Simulation summary

formula  symmetry  case  theory  result  expt.
ordered AlP0.5As0.5  P-4m2, tetragonal  -  DFT (LDA)  calculated widest gap near the Fermi level 1.463 eV; calculated gap between filled and empty levels 1.463 eV  -
WMoS4  P-6m2  under -3% of biaxial strain in the (0001) plane  HSEsol  calculated widest gap near the Fermi level 1.394 eV; calculated gap between filled and empty levels 1.394 eV  unstrained WMoS4 (alloy, P63/mmc): band gap = 1.4 eV (photoluminescence at ambient conditions)
Zr3GeO8  I-42m, tetragonal  -  PBEsol0  calculated widest gap near the Fermi level 6.391 eV; calculated gap between filled and empty levels 6.391 eV  -
BP  Imm2, orthorhombic  neutral P vacancy (V_P), 32-atom simulation cell, -1.2% equibiaxial strain parallel to (110)  hybrid DFT (HSE06)  calculated widest gap near the Fermi level 1.132 eV; calculated gap between filled and empty levels 0.000 eV; net spin moment of the cell 1 μB; largest spin moment on one atom 0.192 μB  undoped BP (phase not stated): band gap = 2.1 eV (approximate value)
ordered Sn0.25Si0.75O2  Cmmm, orthorhombic  -  DFT (PBEsol)  calculated widest gap near the Fermi level 3.366 eV; calculated gap between filled and empty levels 3.366 eV  -
ordered Cd0.5Hg0.5Te  R3m, rhombohedral  Li-for-Hg substitution (Li_Hg), 1/7 substitution  DFT (r2SCAN)  calculated widest gap near the Fermi level 0.570 eV; calculated gap between filled and empty levels 0.000 eV  -
Mo2S3Se  Pm  neutral Se vacancy, 36-atom cell  HSE06@PBE  calculated widest gap near the Fermi level 0.915 eV; calculated gap between filled and empty levels 0.915 eV  Mo2S3Se (alloy, P63/mmc): optical gap = 1.79 eV (1 layer, photoluminescence)
Mo2SSe2Te  P3m1  Sb substituting for Te, 1 in 4  optB86b-vdW  calculated widest gap near the Fermi level 0.242 eV; calculated gap between filled and empty levels 0.000 eV  -
InGaN2  R3m  neutral In vacancy, 28-atom cell  DFT (PBE)  calculated widest gap near the Fermi level 0.369 eV; calculated gap between filled and empty levels 0.369 eV  In0.5Ga0.5N (alloy, wurtzite, P63mc): band gap = 1.75 eV (film, 295 K, optical absorption)
ordered In0.5Ga0.5S  P-3m1, trigonal  Zn-for-Ga substitution (Zn_Ga), doped with 25% zinc and biaxially strained by +0.75% in the (0001) plane  PBE+D3(BJ)  calculated widest gap near the Fermi level 0.337 eV; calculated gap between filled and empty levels 0.000 eV  -
Ca3PbF8  Cmmm  S substituting for F (next to 3 Ca, 6 F and 1 Pb), 1 in 16  HSE06@PBE  calculated widest gap near the Fermi level 3.483 eV; calculated gap between filled and empty levels 1.461 eV; net spin moment of the cell 1 μB; largest spin moment on one atom 0.314 μB  -
ordered ScIn0.5Al0.5O3  R3, rhombohedral  -  r2SCANh  calculated widest gap near the Fermi level 5.439 eV; calculated gap between filled and empty levels 5.439 eV  -
ordered MgS0.8Se0.2  I-4m2, tetragonal  P-for-S substitution (P_S) (site 2 of 2), 25% P-doped  PBE0  calculated widest gap near the Fermi level 1.742 eV; calculated gap between filled and empty levels 0.000 eV  -
manganese sulfide MnS  I-4m2, tetragonal  Ga-for-Mn substitution (Ga_Mn), 1/16 substitution  hybrid DFT (HSE06)  calculated widest gap near the Fermi level 2.472 eV; calculated gap between filled and empty levels 0.555 eV; net spin moment of the cell 4 μB; largest spin moment on one atom 4.255 μB  -
ordered Ge0.75Si0.25O2  C2, monoclinic  -  HSE06@PBE  calculated widest gap near the Fermi level 5.818 eV; calculated gap between filled and empty levels 5.818 eV  -
ordered Cd0.75Hg0.25S0.25Te0.75  P3m1, trigonal  neutral Cd vacancy (V_Cd) (next to 3 S and 1 Te), 32-atom host supercell  optB88-vdW  calculated widest gap near the Fermi level 0.555 eV; calculated gap between filled and empty levels 0.000 eV  -
anatase HfO2  I41/amd  neutral O vacancy, 30-atom cell  HSE06@PBE  calculated widest gap near the Fermi level 3.816 eV; calculated gap between filled and empty levels 2.361 eV  undoped HfO2 (amorphous): band gap = 5.7 eV (electron energy loss spectroscopy)
aluminum tin oxide Al4SnO8  C2/m, monoclinic  neutral Al vacancy (V_Al) (4-fold site), 26-atom host supercell  DFT (r2SCAN)  calculated widest gap near the Fermi level 3.401 eV; calculated gap between filled and empty levels 0.000 eV  -
skippenite (Bi2Se2Te)  -  -  vdW-DF-cx  calculated widest gap near the Fermi level 0.725 eV; calculated gap between filled and empty levels 0.725 eV  Bi2Se2Te (alloy, R-3m): band gap = 0.25 eV (ARPES at 10-80 K)
ordered Sn0.25Ge0.125Si0.625  Amm2, orthorhombic  -  hybrid DFT (HSE06)  calculated widest gap near the Fermi level 0.612 eV; calculated gap between filled and empty levels 0.612 eV  -
tungstenite (WS2)  P63/mmc, hexagonal  P-for-S substitution (P_S), 1/16 substitution  optB88-vdW  calculated widest gap near the Fermi level 0.693 eV; calculated gap between filled and empty levels 0.000 eV  undoped WS2 (P63/mmc): band gap = 1.3 eV (approximate)
ordered InP0.5As0.5  P3m1, trigonal  -  hybrid DFT (HSE06)  calculated widest gap near the Fermi level 0.912 eV; calculated gap between filled and empty levels 0.912 eV  -
MgZn4O5  C2/m  -  DFT (PBE)  calculated widest gap near the Fermi level 1.424 eV; calculated gap between filled and empty levels 1.424 eV  Zn0.8Mg0.2O (alloy, wurtzite, P63mc): optical gap = 3.75 eV (film, 300 K, nominal composition, Mg fraction 0.1725 by EDX, Tauc plot of absorption)
MgZnO2  C2  Al substituting for Zn (site 3 of 3), 1 in 9  DFT (r2SCAN)  calculated widest gap near the Fermi level 2.339 eV; calculated gap between filled and empty levels 0.000 eV  Mg0.5Zn0.5O (alloy): band gap = 4.5 eV (film, metastable solid solution)
Ga2AlP2As  P3m1  -  LAK  calculated widest gap near the Fermi level 2.216 eV; calculated gap between filled and empty levels 2.216 eV  -
NaHF2  I4/mcm  neutral Na vacancy, 32-atom cell  hybrid DFT (HSE06)  calculated widest gap near the Fermi level 9.025 eV; calculated gap between filled and empty levels 0.000 eV; net spin moment of the cell 1 μB; largest spin moment on one atom 0.101 μB  -
In2GaAlP4  P3m1  neutral Ga interstitial, 32-atom cell  DFT (r2SCAN)  calculated widest gap near the Fermi level 1.096 eV; calculated gap between filled and empty levels 0.000 eV  undoped Al0.25Ga0.25In0.5P (alloy, F-43m): band gap = 2.25 eV (disordered alloy, at direct-indirect crossover composition)
Cd2SSe  P3m1  -  hybrid DFT (HSE06)  calculated widest gap near the Fermi level 1.668 eV; calculated gap between filled and empty levels 1.668 eV  -
HfZrSe4  -  neutral Zr-on-Hf antisite in a sheet, 36-atom cell  DFT (PBEsol)  calculated widest gap near the Fermi level 0.311 eV; calculated gap between filled and empty levels 0.311 eV  -
ordered In0.75Ga0.25P  P-43m, cubic  neutral In antisite on the Ga site (In_Ga), 32-atom host supercell  DFT (LDA)  calculated widest gap near the Fermi level 0.643 eV; calculated gap between filled and empty levels 0.643 eV  In0.75Ga0.25P (P63mc): band gap = 1.6 eV (nanostructure, 10 K, photoluminescence assigned to band-to-band emission)
magnesium gallium aluminum oxide MgGaAlO4  Imma, orthorhombic  neutral Al antisite on the Ga site (Al_Ga), 28-atom host supercell  DFT (LDA)  calculated widest gap near the Fermi level 4.118 eV; calculated gap between filled and empty levels 4.118 eV  -
copper iodide CuI  P3m1, trigonal  Te-for-I substitution (Te_I) (site 3 of 6), 16.7% Te-doped  DFT (LDA)  calculated widest gap near the Fermi level 0.565 eV; calculated gap between filled and empty levels 0.000 eV  undoped CuI (F-43m): band gap = 3.0 eV (approximate)